crystal & symmetry & case & method & remark & result & measured \\
\hline
MgCd3Zn2O6 & P3m1 & neutral Cd vacancy defect (site 3 of 3), supercell size: 36 atoms & PBEsol & doubtful: the moment doesn't fit the electron count, so bands are partly filled on this k-mesh & calculated energy of the lowest unoccupied state relative to the highest occupied state 0.000 eV & - \\
InGa3Se4 & P3m1 & neutral Ga vacancy (site 1 of 3), under -1% of biaxial strain in the (0001) plane, 32-atom cell, from the pure elements & PBE+D3(BJ) & - & E_form 2.47 eV & - \\
MoTaS2Se2 & P3m1 & Sb-for-S substitution (next to 3 Ta), sublattice concentration 1/8 & PBE & - & density of states N(E) averaged over approximately EF ± 0.4 eV 0.357 states/eV per atom & - \\
SnGeSeTe(010) slab & R3m & 4.2 Å slab & PW91 & doubtful: it includes the strain energy of another functional's geometry & surface energy γ 0.16 J m-2 & - \\
MnCoSi & Pnma & - & MACE-MPA-0 (machine-learned potential) & - & atomic volume 12.0 Å3/atom & volume 12.34 Å³/atom (diffraction) \\
NaLiTaNbO6 & R3 & - & PBE & - & bulk modulus K 58 GPa & - \\
In3Sb3Se2STe6 & - & freestanding sheet & PBEsol & - & average nearest-neighbor distance 2.841 Å; thickness excluding van der Waals radii 6.902 Å; a-axis length 7.190 Å; Se–neighbour distance averaged over the 3 closest atoms 2.805 Å; S–neighbour distance averaged over the 3 closest atoms 2.678 Å & - \\
YTaO4 & P2_1 & - & SevenNet-0 (machine-learned potential) & - & enthalpy of formation -3.21 eV atom⁻¹ & YTaO4 (M' monoclinic, P2/c): formation enthalpy -2067 kJ/mol (powder, 298 K, oxide melt solution calorimetry with literature oxide enthalpies) \\
Bi2Sb2Se3Te3(010) slab & Cm & 4.2 Å slab & PET-OMat-S (machine-learned potential) & - & surface energy γ 0.14 J m-2 & - \\
Mn3IrN & Pm-3m & Pb-for-Ir substitution, doped with 25% lead & PBEsol & doubtful & density of states N(E) averaged over approximately EF ± 0.4 eV 1.158 states/eV per atom & - \\
Ga2AlP3 & P3m1 & neutral Al vacancy defect (site 1 of 2), supercell size: 36 atoms & rSCAN & doubtful: the moment doesn't fit the electron count, so bands are partly filled on this k-mesh & net magnetic moment of the simulation cell (spin only) 2.762 Bohr magnetons; highest spin magnetic moment among all atomic sites 0.256 Bohr magnetons & - \\
BiSb3Te6 & Pm & - & PBEsol+D3 & doubtful: it includes the strain energy of another functional's geometry & enthalpy of formation -0.16 eV atom⁻¹ & - \\
NbPS(001) slab & Immm & 18.0 Å slab & r2SCAN & - & density of states N(E) averaged over approximately EF ± 0.2 eV 0.362 states/eV per atom & - \\
WMoTe4 & P-3m1 & neutral Mo interstitial, 36-atom cell & rev-vdW-DF2 & - & calculated energy of the lowest unoccupied state relative to the highest occupied state 0.000 eV & - \\
ScZnAlO4(11-20) slab & R3m & 6.4 Å slab & LDA & - & valence band maximum below the vacuum level 6.38 eV & - \\
In4Al4P4Sb3As & R3m & Pb substituting for In (next to 3 P and 1 Sb), 1 in 8 & LDA & doubtful: it includes the strain energy of another functional's geometry & energy of substitution 1.32 eV & - \\
HfTiSn2S5Se3 & Pm & - & rev-vdW-DF2 & - & enthalpy of formation -0.90 eV atom⁻¹ & - \\
CdZn3S4(11-20) slab & P3m1 & 3.9 Å slab & PBE & - & calculated lowest direct band-gap energy E_dir 2.676 eV & Cd0.25Zn0.75S (alloy, P63mc): band gap 3.2 eV (film, optical absorption) \\
LaEuV2O8 & I-4m2 & - & HSE06 & - & magnetization M 0.50 μB/atom & - \\
Hf6ZrTiN8 & Fm-3m & - & PET-OMat-S (machine-learned potential) & - & atomic volume 11.5 Å3/atom & - \\
In4Sn3Pb & I-42m & - & rev-vdW-DF2 & - & calculated E_gap 0.00 eV & - \\
MnTe2 & Pa-3 & - & PBE & - & enthalpy of formation -0.11 eV atom⁻¹ & formation enthalpy -30 kcal/mol (298 K) \\
In2GaAlP4 & I-4 & neutral In vacancy (site 1 of 2), 32-atom cell, from the pure elements & r2SCAN+D3(BJ) & doubtful: it includes the strain energy of another functional's geometry & E_form 4.77 eV & - \\
GeSi2O6 & C2 & neutral Si interstitial, relative to the pure elements, supercell of 36 atoms & PBEsol & - & E_form 1.90 eV & - \\
GeSiO4 & P2_1 & neutral Si vacancy defect, supercell size: 24 atoms & HSE06@PBE & doubtful & calculated widest DOS gap near the Fermi level EF 2.443 eV & - \\
Mg3Cd5Se2Te6 & R3m & neutral Se vacancy defect (next to 4 Cd), supercell size: 48 atoms & LDA & - & calculated widest DOS gap near the Fermi level EF 0.936 eV; calculated energy of the lowest unoccupied state relative to the highest occupied state 0.936 eV & - \\
SnGe(10-10) slab & P6_3/mmc & 13.3 Å slab & PBE+D3 & - & work function 4.19 eV & - \\
L12 Pd3Fe(111) slab & Pm-3m & 4.4 Å slab & LDA (VWN) & - & magnetization M 1.03 μB/atom & - \\
H2CoO2 & C2/m & - & rVV10 & - & a-axis length 5.669 Å; b-axis lattice constant 3.153 Å; unit-cell parameter c 4.578 Å & - \\
Ba2SnPbO6 & I4/m & - & PBEsol & - & calculated lowest direct band-gap energy E_dir 0.487 eV & - \\
CaPd2As2 & - & (100) surface slab, thickness: approx. 9 Å, indexing: ordered cell, substitution: P for outermost As & r2SCAN & doubtful & density of states N(E) averaged over approximately EF ± 0.2 eV 0.449 states/eV per atom & - \\
In2SeS & P-3m1 & neutral S-on-In antisite (next to 1 In and 3 S), 32-atom cell, from the pure elements & PBE+D3(BJ) & doubtful & E_form 2.36 eV & - \\